First-principles data

NiFe₂ in No. 139 / DFT (PBE) / volume 12 Å³ per atom
lithium arsenide (Li₃As) in No. 221 / DFT (LDA) / density of states within about 0.2 eV of the Fermi energy 0.461 states/eV per atom
Ir₃AgPt in No. 160 / DFT (LDA) / volume 15 Å³ per atom
AlTlSb₂ in No. 115, +1.5% [100]/[001] shear strain / DFT (PBEsol) / minimum optical phonon frequency ω_min at the Γ point (imaginary modes negative) 34.40 1/cm
Nb4AsP3 in C2 / BLYP / density of states within about 0.2 eV of the Fermi energy 0.191 states/eV per atom
NaCl-type ytterbium monosulfide / DFT (LDA) (remark: without LO-TO splitting) / highest Γ-point phonon frequency 256 1/cm; vs experiment: zone-centre TO phonon 203 cm⁻¹ (77 K, IR)
LaNdO3 in P3m1, +1.6% biaxial strain in the (0001) plane, other dimensions held / DFT (LDA) / net magnetic moment μ 0.6 μB per atom
PtBaAs in No. 198 / rVV10 / density of states within about 0.4 eV of the Fermi energy 0.447 states/eV per atom
orthorhombic zinc silicon nitride, uniaxial strain ε = -1.5% along [100] / DFT (PBEsol) / static ε_r 10
stannite-type copper manganese tin sulfide, -0.75% (001) biaxial strain / DFT (PBEsol) / density of states within about 0.2 eV of the Fermi energy 0.162 states/eV per atom / spin polarization ratio near the Fermi energy 26.74 % / maximum spin magnetic moment on a single atom 3.759 μB / ΔE vs. the undeformed cell 0.548 meV/atom / direction-averaged in-plane stress σ_ip (positive for tension) -0.603 GPa; vs experiment: unstrained Cu2MnSnS4 (I-42m): ordered moment 4.28 μB (single crystal, for Mn, 2 K, single-crystal neutron diffraction)
AlNi₂Nb₈Si in No. 89 / DFT (PBEsol) / mass density 7.997 g/cm3 / average distance from each atom to its closest neighbor 2.545 Å / lattice parameter along the a axis 6.204 Å / c-axis lattice parameter 4.941 Å / average Al-site bond length (10 nearest neighbors) 2.664 Å
MoRu in P4/mmm, on the lattice of NbRu / DFT (PBE) / density of states within about 0.2 eV of the Fermi energy 1.683 states/eV per atom / mean Fermi velocity ⟨v_F⟩ 3.803 10⁵ m/s
GeSiO4 in Cmmm, -1.6% uniaxial strain along [100] / revPBE+D3(BJ) / volume 9 Å³ per atom
ZrVC2 in R-3m / DFT (r2SCAN) / calculated energy band gap 0.0 eV
hafnium germanate (HfGeO₄) in No. 115 / SevenNet-l3i5 (machine-learned potential) (remark: without LO-TO splitting) / highest Γ-point phonon frequency 726 1/cm
tungsten disilicide (WSi₂) in No. 71, same cell size and shape as TiSi₂ / DFT (PBEsol) (remark: without LO-TO splitting) / highest Γ-point phonon frequency 361 1/cm; vs experiment: WSi2 (I4/mmm): highest zone-centre phonon 450 cm⁻¹ (film, Raman scattering)
In2SeS in R3m / r2SCAN+rVV10 / directionally averaged hole effective mass (harmonic mean) 0.292 m_e
cesium hexafluorosilicate (Cs₂SiF₆) in No. 225, uniaxial strain ε = -2% along [111] / DFT (PBEsol) / static ε_r 6
PbSn₂Si in No. 25, -1.5% (001) biaxial strain / LAK / ΔE vs. the undeformed cell 3.488 meV/atom / direction-averaged in-plane stress σ_ip (positive for tension) -1.089 GPa
ordered Sc₀.₅Ga₀.₅N in No. 166 / DFT (PBEsol) (remark: without LO-TO splitting) / highest Γ-point phonon frequency 637 1/cm
Cr₆SiAs in No. 200 / DFT (PBE) (remark: doubtful) / mass density 7.338 g/cm3 / average distance from each atom to its closest neighbor 2.312 Å / lattice parameter along the a axis 4.545 Å / average Cr-site bond length (14 nearest neighbors) 2.641 Å
ordered Ge₁.₅Si₁.₅N₄ in No. 5, -2% (100) biaxial strain / MACE-MPA-0+D3(BJ) (machine-learned potential) / ΔE vs. the undeformed cell 7.713 meV/atom / direction-averaged in-plane stress σ_ip (positive for tension) -5.737 GPa
Ga₃Se₂S, freestanding sheet / r2SCAN+D3(BJ) (remark: doubtful) / E_vac − E_CBM 3.5 eV
L11 PtCu in No. 166 / MACE-MPA-0 (machine-learned potential) / volume 14 Å³ per atom